Calculated properties

MgHfCu4 in F-43m
functional: r2SCAN
DOS at the Fermi level (SOC included): 0.28 per eV per atom
cohesive energy E_c including the spin-orbit interaction: 4.03 eV/atom

Sn3Pd2Sr3 in Cmcm, 119Sn Mössbauer parameters
functional: r2SCAN
mean isomer shift δ with respect to CaSnO3 or SnO2: 1.99 mm/s

CuKCsBr4 in P21/m
functional: r2SCAN+rVV10
electron density-of-states effective mass: 2.1 m_0
N_C (300 K): 7.9e+19 cm^-3
separation between the lowest conduction band and the next one of the same spin: 0.01 eV
effective hole mass: 1.3 m_0
valence band DOS mass: 3.0 m_0
effective density of states at the valence band edge at 300 K: 1.3e+20 cm^-3

In4RuSc5 in P4/mmm
functional: r2SCAN
magnetic moment on the ruthenium atom: -0.07 μ_B

In3KO2F6 in P-3m1
functional: HSE06
computed E_g (direct): 4.88 eV
computed band gap including spin-orbit coupling: 4.88 eV

Sn4CoLa2 in Amm2
functional: r2SCAN
computed bandgap: 0.00 eV

hcp Pb in P63/mmc
functional: r2SCAN
unscreened Drude plasma energy: 8.85 eV
smallest principal value of unscreened ħω_p: 8.66 eV
lowest plasmon excitation energy: 12.80 eV
localized surface plasmon resonance quality factor −ε_1/ε_2 at 633 nm: 0.50
solar-weighted absorptance of an optically thick sample: 21 %
fraction of daylight transmitted by a 10-nm-thick film: 13 %
experimental value: Pb (Fm-3m): plasma energy = 7.36 eV (Drude fit by eye to infrared optical constants)

Ca2CoC in I-42d
functional: r2SCAN
heat of formation: -0.03 eV/atom

CrSnO4 in I-4m2
functional: r2SCAN
average spin moment per Cr atom including induced moments: 1.99 μ_B

KW2O9As in P212121
functional: r2SCAN
mean atomic volume: 14.9 Å³ per atom
experimental value: volume = 14.65 Å³/atom (293 K, diffraction)

C12H14N2O7S in P-1
functional: r2SCAN+rVV10
distance between the nearest oxygen and sulfur atoms: 1.46 Å

Sc3Pt4Zn4 in Immm
functional: r2SCAN
ratio of absorption cross-section to particle volume for a small sphere suspended in water at wavelengths of 400 to 700 nm: 18 μm²/μm³
ratio of absorption cross-section to particle volume for a small sphere suspended in water at wavelengths of 700 to 1350 nm: 4.1 μm²/μm³

CuBa2O2Cl in R-3m
functional: r2SCAN
energy offset between the first and second valence bands: 0.01 eV

Cs2SiB4S9 in C2
functional: r2SCAN+rVV10
effective mass of electrons: 1.80 m_0

AgNbZr in P4/nmm
functional: r2SCAN
interband ε_2 at 3 eV: 17
interband ε_2 at 5 eV: 12

PtNi6Hf2 in C2/m
functional: r2SCAN
ratio of absorption cross-section to particle volume for a small sphere suspended in water at wavelengths of 400 to 700 nm: 13 μm²/μm³
ratio of absorption cross-section to particle volume for a small sphere suspended in water at wavelengths of 700 to 1350 nm: 4.3 μm²/μm³